DFT results

| crystal | space group | lab value | functional | formation energy [eV/atom] |
|---|---|---|---|---|
| Al2 C1 Ta3 | P4$_1$32, No. 213 | - | r²SCAN | -0.53 |
| LaPdSn2 | Cmcm | - | r²SCAN | -0.85 |
| vulcanite (CuTe) | - | formation enthalpy -23.19 kJ/mol (powder, 298 K, high-speed emf) | LDA | -0.04 |
| S2 Sc1 Tl1 | P6$_3$/mmc, No. 194 | - | r²SCAN | -1.60 |
| Co3 Mn2 Si1 | Cmmm, No. 65 | - | r²SCAN | -0.33 |
| Ge2 O7 Sc2 | Fd-3m, No. 227 | - | PBE0 | -2.65 |
| Pd2 Sb1 Sn1 | P-6m2, No. 187 | - | r2SCAN+rVV10 | -0.49 |
| Pd5AgSi | P4/mmm | - | r2SCAN+rVV10 | -0.35 |
| ordered Mg$_{0.2}$Hg$_{0.8}$Te | I-4m2, No. 119 | - | r2SCAN+rVV10 | -0.33 |
| CsNaS | P4/nmm | - | r2SCAN+rVV10 | -1.32 |
| As1 Na2 S3 | P2$_1$/c, No. 14 | - | HSE06 | -0.74 |
| Gd2 Ni2 O5 | Ima2, No. 46 | - | r2SCAN+U | -2.51 |